Calculated properties

crystal  space group  method  result  lab value
CsLi3Cd2Se4  Imm2, no. 44  r²SCAN  density 4.44 g/cm³; energy above competing phases 35 meV/atom; cohesive energy 2.94 eV/atom  -
Mg3Ni2H12  P-4m2  r²SCAN  density 2.66 g/cm³; energy above competing phases 77 meV/atom; cohesive energy 2.61 eV/atom; states at Fermi level 0.20 per eV per atom  -
Li2MgCl4  Fd-3m, no. 227  PBE  theoretical least direct gap 5.30 eV  -
Na3Fe5O8  P1  r²SCAN  magnetic moment 0.2 μB per atom  -
UCuSb2  P21/m, no. 11  r2SCAN+rVV10  density 9.86 g/cm³; energy above competing phases -3 meV/atom; cohesive energy 4.38 eV/atom; states at Fermi level 0.44 per eV per atom  -
calcite-type chromium(III) borate  -  r²SCAN  formation energy -2.5 eV per atom  -
LaAsTe  Pnma, no. 62  r²SCAN  volume 29 Å³ per atom  volume = 28.05 Å³/atom (153 K, diffraction)
NaFe4S4  Cmmm, no. 65  HSE06  theoretical band gap 0.8 eV  -
LaSeI  R-3m  PBE  density 4.63 g/cm³; energy above competing phases -6 meV/atom; cohesive energy 4.55 eV/atom  -
LiFeSi2O6  P21, no. 4  r2SCAN+U  largest atomic moment 3.89 μB; magnetisation 0.00 T; lead of parallel spins over the best other order -41 meV per magnetic atom  -
ZrOsGa  P-62m, no. 189  PBE  formation energy -0.5 eV per atom  -
Tm3Pt4Al4  Immm, no. 71  PBE  formation energy -1.1 eV per atom  -